According to hybrid DFT (HSE06), Ti4Mo3 (Cm) (-1% biaxial strain in the (010) plane) has a theoretical Eg of 0.0 eV.
At the DFT (PBEsol) level, HfZr2Ti2O10 (R3m) shows a theoretical Eg of 1.8 eV.
According to HSE06+D3(BJ), C18H8B2N4O4 (P-1) (under 3 GPa pressure) has a theoretical Eg of 1.0 eV.
According to hybrid DFT (HSE06), Hf4FeZn (P4/mmm) has a theoretical Eg of 0.0 eV.
According to CAM-B3LYP, HfSn2SiO8 (Pmmm) has a theoretical Eg of 7.0 eV.
At the hybrid DFT (HSE06) level, Gd6As2P3Te (C2/m) shows a theoretical Eg of 0.0 eV.
At the hybrid DFT (HSE06) level, Ag2SnSTe2 (P3m1) shows a theoretical Eg of 0.0 eV.
At the vdW-DF-cx level, K3MoS4 (I-43m) shows a theoretical Eg of 0.0 eV.
At the HSE03 level, InB5P3Sb3 (P3m1) shows a theoretical Eg of 0.0 eV.
At the HISS level, Co4PdSi5 (P4/m) shows a theoretical Eg of 0.0 eV.
At the rVV10 level, CBr2O4 (Pna2_1) shows a theoretical Eg of 1.8 eV.
At the HSE03 level, ordered ZrIrIn0.5Al0.5 (P-6m2) shows a theoretical Eg of 0.0 eV.
According to DFT (PBEsol), MnCo4Ga3 (Pmmm) ((100)-plane biaxial strain: +2.4%, cell clamped out of plane) has a theoretical Eg of 0.0 eV.
According to CAM-B3LYP, rhombohedral lanthanum aluminum oxide (R-3c) ((10-10) plane strained biaxially by +1%) has a theoretical Eg of 8.6 eV. In the lab, unstrained LaAlO3 (perovskite, R-3c) shows a band gap of 5.6 eV.
At the hybrid DFT (HSE06) level, Nb7Sn (I4/mmm) ((110) plane strained biaxially by +2.4%) shows a theoretical Eg of 0.0 eV.
According to GW (G₀W₀@HSE06), Rb3K2AuSb2 (R-3m) has a theoretical Eg of 2.0 eV.
According to DFT (r2SCAN), ScGa3Al3N7 (Cm) ([010] axis strained uniaxially by -3%) has a theoretical Eg of 3.1 eV.
At the HSE06+D3 level, Ba2SOCl2 (C2) (using the Ca2SOCl2 cell parameters) shows a theoretical Eg of 3.3 eV.
According to evGW0@r2SCAN, ZrPtS4 (P2/m) has a theoretical Eg of 1.7 eV.
At the r2SCAN-L level, ordered LaZn0.25Cd0.5Hg0.25Si (C2) shows a theoretical Eg of 0.0 eV.
According to revM06, C2H4Sb4 (Cc) (under 3 GPa pressure) has a theoretical Eg of 1.7 eV.
According to DFT (PBEsol), mitrofanovite Pt3Te4 (under 2 GPa pressure) has a theoretical Eg of 0.0 eV. Experiment gives Pt3Te4 (trigonal layered mitrofanovite, R-3m) at ambient pressure a band gap of 0 eV (metallic, no gap).
At the DFT (PBEsol) level, Al2Ti2O7 (C2/c) shows a theoretical Eg of 3.5 eV.
At the hybrid DFT (HSE06) level, 2H-cuprous chromite ((0001) plane strained biaxially by -0.75%) shows a theoretical Eg of 3.1 eV. In experiments on unstrained CuCrO2 (R-3m), the band gap is 3.2 eV.